We ran GGA-PBE on CeNi4Cd (space group F-43m) (remark: without LO-TO splitting) and found that its highest-frequency Γ mode without LO–TO splitting is 283 1/cm.

We ran PET-MAD-S 1.6 (machine-learned potential) on LiLaW2Se8 (space group I-4) (remark: without LO-TO splitting) and found that its highest-frequency Γ mode without LO–TO splitting is 309 1/cm.

We ran r²SCAN on ZrSn3C4 (space group P-43m) (remark: without LO-TO splitting) and found that its highest-frequency Γ mode without LO–TO splitting is 701 1/cm.

We ran PBE+D3(BJ)-ATM on α-cristobalite silica (at 3 GPa) (remark: without LO-TO splitting) and found that its highest-frequency Γ mode without LO–TO splitting is 1125 1/cm. In the lab, SiO2 (P41212) at ambient pressure shows a highest zone-centre phonon of 1196 cm⁻¹ (powder, infrared spectroscopy).

We ran MACE-MPA-0 (machine-learned potential) on NaYBiI (space group P4/mmm) (remark: without LO-TO splitting) and found that its highest-frequency Γ mode without LO–TO splitting is 143 1/cm.

When ordered AlP0.25As0.75 (space group Pmm2) (+1% equibiaxial strain in (001)) is calculated with GGA-PBEsol (remark: without LO-TO splitting), the highest-frequency Γ mode without LO–TO splitting is 408 1/cm.

We ran RPBE on KBiF4 (space group Cmmm) (remark: without LO-TO splitting) and found that its highest-frequency Γ mode without LO–TO splitting is 438 1/cm.

When AlNbO4 (space group Cmmm) (+2% biaxial strain in the (001) plane, other dimensions held) is calculated with GGA-PBE (remark: without LO-TO splitting), the highest-frequency Γ mode without LO–TO splitting is 750 1/cm.

When BaSrHfPbO6 (space group P42/mmc) is calculated with MACE-MPA-0 (machine-learned potential) (remark: without LO-TO splitting), the highest-frequency Γ mode without LO–TO splitting is 736 1/cm.

We ran SevenNet-l3i5 (machine-learned potential) on PNbS4 (space group I-4) (-2% equibiaxial strain in (001)) (remark: without LO-TO splitting) and found that its highest-frequency Γ mode without LO–TO splitting is 397 1/cm.

We ran GGA-PBEsol on Al2Cu (space group P-3m1) (+1% equibiaxial strain in (0001)) (remark: without LO-TO splitting) and found that its highest-frequency Γ mode without LO–TO splitting is 342 1/cm.

When PbGeSi10 (space group Cm) is calculated with PET-OMat-S (machine-learned potential) (remark: without LO-TO splitting), the highest-frequency Γ mode without LO–TO splitting is 483 1/cm.

When rock-salt LaTe (space group Fm-3m) is calculated with CHGNet 0.3.0 (machine-learned potential) (remark: without LO-TO splitting), the highest-frequency Γ mode without LO–TO splitting is 98 1/cm.

We ran MACE-MPA-0+D3(BJ) (machine-learned potential) on Sc3GaAlN5 (space group I4mm) (remark: without LO-TO splitting) and found that its highest-frequency Γ mode without LO–TO splitting is 701 1/cm.

When ordered CsI0.5Br0.5 (space group Fm-3m) (-1.6% equibiaxial strain in (001)) is calculated with GGA-PBE (remark: without LO-TO splitting), the highest-frequency Γ mode without LO–TO splitting is 65 1/cm.

When Ru3Cu (space group P-6m2) is calculated with PET-OMat-S (machine-learned potential) (remark: without LO-TO splitting), the highest-frequency Γ mode without LO–TO splitting is 284 1/cm.

We ran PET-OMat-S (machine-learned potential) on Pt2Ni2GeSi3 (space group Pm) (remark: without LO-TO splitting) and found that its highest-frequency Γ mode without LO–TO splitting is 382 1/cm.

When YScAlN3 (space group Imm2) is calculated with PET-OMat-S (machine-learned potential) (remark: without LO-TO splitting), the highest-frequency Γ mode without LO–TO splitting is 595 1/cm.

When PbCdSeTe (space group R3m) (-0.8% uniaxial strain along [0001]) is calculated with r²SCAN (remark: without LO-TO splitting), the highest-frequency Γ mode without LO–TO splitting is 134 1/cm.

We ran GGA-PBEsol on an ultrathin sheet of GeBi2Te4 (remark: without LO-TO splitting) and found that its highest-frequency Γ mode without LO–TO splitting is 178 1/cm.

When cubic MgPb2TeO6 (+1% biaxial strain in (001), no Poisson relaxation) is calculated with CHGNet 0.3.0 (machine-learned potential) (remark: without LO-TO splitting), the highest-frequency Γ mode without LO–TO splitting is 687 1/cm. When unstrained MgPb2TeO6 (Fm-3m) is measured, the highest zone-centre phonon is 761 cm⁻¹ (powder, Raman).

When Cu5S4Te (space group Cm) is calculated with PET-MAD-S 1.6 (machine-learned potential) (remark: without LO-TO splitting), the highest-frequency Γ mode without LO–TO splitting is 346 1/cm.

When wurtzite gallium phosphide (+1% strain applied along the [11-20] axis) is calculated with GGA-PBEsol (remark: without LO-TO splitting), the highest-frequency Γ mode without LO–TO splitting is 365 1/cm. When unstrained GaP (F-43m) is measured, the highest zone-centre phonon is 364.2 cm⁻¹ (far-infrared ellipsometry).

When InAlAsBi (space group Pmm2) (same cell size and shape as InAlAsSb) is calculated with GGA-PBEsol (remark: without LO-TO splitting), the highest-frequency Γ mode without LO–TO splitting is 320 1/cm.